Simulation summary

* Sr2AlSbO6 (Fm-3m): DD-r2SCANH with spin-orbit coupling computed band gap 5.7 eV
* NaAs4O6Cl (R3m): hybrid DFT (HSE06) computed band gap 4.7 eV
* Th5O8Te2 (I4/mmm): hybrid DFT (HSE06) computed band gap 1.7 eV
* Heusler Ni2CuSb: DFT (r2SCAN) computed band gap 0.0 eV
* alpha-As2Te3 (C2/m, no. 12): hybrid DFT (HSE06) computed band gap 0.8 eV [lab value: band gap 1.0 eV (monoclinic, 0 K)]
* tetragonal Mg3W4Mo4B8 (I-4m2, no. 119): r2SCAN+rVV10 computed band gap 0.0 eV
* alpha-NbO(PO4): hybrid DFT (HSE06) computed band gap 5.0 eV
* Ba3Y2O5Se (P4/mmm): hybrid DFT (HSE06) computed band gap 3.7 eV
* orthorhombic NbO2Br (Cmcm, no. 63): hybrid DFT (HSE06) computed band gap 2.0 eV
* monoclinic Li3NpO5 (C2/m, no. 12): hybrid DFT (HSE06) computed band gap 2.8 eV
* rhombohedral Ru5Ir3B4 (R3m, no. 160): DFT (r2SCAN) computed band gap 0.0 eV
* calcite-type GaBO3: hybrid DFT (HSE06) computed band gap 6.3 eV
* cubic LiTiPtAl (F-43m, no. 216): r2SCAN+rVV10 computed band gap 1.2 eV
* tetragonal SmPaO4 (I4_1/amd, no. 141): DFT (r2SCAN) (remark: 4f levels left out) computed band gap 3.2 eV
* scheelite-type CaMoO4 (I4_1/a, no. 88): hybrid DFT (HSE06) computed band gap 4.9 eV [lab value: band gap 4.76 eV (single crystal, optical absorption edge)]
* rhombohedral SrCeN2 (R-3m, no. 166): hybrid DFT (HSE06) computed band gap 2.0 eV
* orthorhombic KAsO2 (Pbcm, no. 57): hybrid DFT (HSE06) computed band gap 5.0 eV
* tetragonal ThIrSn3 (I4mm, no. 107): r2SCAN+rVV10 computed band gap 0.0 eV
* trigonal TlHfTe2 (P3m1, no. 156): DFT (r2SCAN) computed band gap 0.0 eV
* tetragonal Ba4NTe2F (P4mm, no. 99): hybrid DFT (HSE06) computed band gap 0.9 eV
* Dy2Tm3Pd2Tl (I-42m): DFT (r2SCAN) (remark: 4f levels left out) computed band gap 0.0 eV
* monoclinic BiZnO2Cl (P2_1/m, no. 11): hybrid DFT (HSE06) computed band gap 4.6 eV
* monoclinic GaNbO4 (C2/m, no. 12): hybrid DFT (HSE06) computed band gap 5.1 eV
* hexagonal HoPaAl4 (P6/mmm, no. 191): DFT (r2SCAN) (remark: 4f levels left out) computed band gap 0.0 eV
* monoclinic BaAgP7 (P2_1/m, no. 11): hybrid DFT (HSE06) computed band gap 1.8 eV
* monoclinic Na3ScV2O8 (C2/m, no. 12): DFT (r2SCAN) computed band gap 3.6 eV
* monoclinic TlCuO (C2/m, no. 12): r2SCAN+rVV10 computed band gap 0.3 eV
* monoclinic TiSeBr (P2_1/m, no. 11): r2SCAN+rVV10 computed band gap 0.0 eV
* orthorhombic Th2Si3Te (Ama2, no. 40): r2SCAN+rVV10 computed band gap 0.0 eV
* tetragonal CaPtH4 (I4/mcm, no. 140): DFT (r2SCAN) computed band gap 2.2 eV
* monoclinic AlWReO8 (P2/m, no. 10): DFT (r2SCAN) computed band gap 3.0 eV
* rhombohedral LiAsF6 (R-3, no. 148): hybrid DFT (HSE06) computed band gap 8.4 eV